Computed values

CaCrSe₄ (#141) | DFT (PBEsol) | mean atomic volume: 27.1 Å³/atom
SnS (#131) | DFT (r2SCAN) | mean atomic volume: 26.3 Å³/atom [observed: SnS (Pnma): volume 24.54 Å³/atom (diffraction)]